Calculations on GaAl2N3 (I-4m2) (-1% biaxial strain in the (001) plane) with DFT (LDA) (remark: doubtful) yield a directionally averaged hole effective mass (harmonic mean) of 0.634 m0.
Calculations on LiNbPtHg (F-43m) with DFT-PBEsol (remark: doubtful) yield a direction-averaged optical dielectric constant of 26.97 and a polarization-averaged long-wavelength refractive index of 5.193.
Measurements on unstrained RhPdO2 (R-3m) find a band gap of 0 eV (metallic, no gap). With AM05, we obtain for delafossite RhPdO2 (-3% strain applied along the [11-20] axis) a computed electronic band gap of 0.0 eV.
With DFT-HSE06, we obtain for MgGeS2 (R-3m) a computed direct gap Eg,dir of 1.908 eV.
With DFT-PBEsol, we obtain for Ba2Zn3 (Immm) a lowest Γ-point phonon frequency excluding acoustic modes (imaginary reported as negative) of 62.94 cm^-1.
With DFT-r2SCAN, we obtain for RbKPdC2 (P3m1) a volume of 25 Å3/atom.
Calculations on In2GaTe2Se (P-3m1) ((11-20) plane strained biaxially by +1.5%) with DFT-r2SCAN yield a ħω_p (directional average) of 5.655 eV, a ⟨ρλ⟩ (orientational average) of 13.86 10⁻¹⁶ Ω m², a ΔE vs. the undeformed cell of 2.463 meV atom⁻¹ and an average in-plane stress (σxx + σyy)/2 (tensile > 0) of 1.117 GPa.
Calculations on 1T-SnSe2 (P-3m1) (uniaxially strained by +4.5% along [11-20], zero transverse strain) with r²SCAN+D3(BJ) yield a ΔE vs. the undeformed cell of 16.39 meV atom⁻¹ and a σ (uniaxial, tension positive) of 4.168 GPa.